Calculated properties

L10 FeNi (P4/mmm), -1% (001) biaxial strain by PBE -> net magnetic moment μ 1.7 Bohr magnetons per atom [experiment: unstrained FeNi (alloy, Fm-3m): saturation moment per atom 1.64 μB (magnetic induction)]
LiCr2InF8 (I422), spins ferromagnetic by PBE0 -> net magnetic moment μ 0.7 Bohr magnetons per atom